Benchmark for TlSbP2Se6 (P21)

Band gap: calculated: HSE06 hybrid DFT 2.07 eV; DD-r²SCANH with spin-orbit coupling 2.12 eV; r²SCAN+rVV10 1.68 eV; G0W0 with spin-orbit coupling 2.27 eV | experiment: 1.68 eV (powder, diffuse reflectance)